cubic ZrTaRu2 (space group Fm-3m, cubic) was studied in DFT (PBEsol) (remark: doubtful: two programs disagree under PBEsol), where its electron-phonon coupling constant λ equals 0.762.
Within r2SCAN meta-GGA, orthorhombic TaW4Ti (space group Cmm2, orthorhombic) is found to have an electron-phonon coupling constant λ of 1.115 and an electrons' mean free path at 300 K of 5.805 nm.
orthorhombic V3CN2 (space group Ima2, orthorhombic) (on the lattice of Ta3CN2) was studied in DFT (PBEsol), where its electron-phonon coupling constant λ equals 0.398 and its electrons' mean free path at 300 K equals 3.964 nm.
Within DFT (PBEsol), orthorhombic OsB2 (space group Pmmn) (+2% biaxial strain in the (001) plane, other dimensions held) is found to have an electron-phonon coupling constant λ of 0.539 and an electrons' mean free path at 300 K of 5.435 nm. When unstrained OsB2 (Pmmn) is measured, the electron–phonon coupling constant is 0.5 (by McMillan's formula, inverted McMillan formula).
orthorhombic ZrSc (space group Pmma, orthorhombic) (3 + 3 superlattice) was studied in r2SCAN meta-GGA (remark: doubtful), where its electron-phonon coupling constant λ equals 0.506 and its electrons' mean free path at 300 K equals 1.926 nm.
NbHfB2 (space group Amm2) (on the lattice of NbWB2) was studied in r2SCAN meta-GGA, where its electron-phonon coupling constant λ equals 0.288 and its electrons' mean free path at 300 K equals 12.59 nm.
cubic SrZn2Y (space group Fm-3m, cubic) was studied in r2SCAN meta-GGA (remark: doubtful: two programs disagree under PBEsol), where its electron-phonon coupling constant λ equals 0.577.
orthorhombic MoRu (space group Pmmn, orthorhombic) was studied in DFT (PBEsol), where its electron-phonon coupling constant λ equals 0.976 and its electrons' mean free path at 300 K equals 3.196 nm.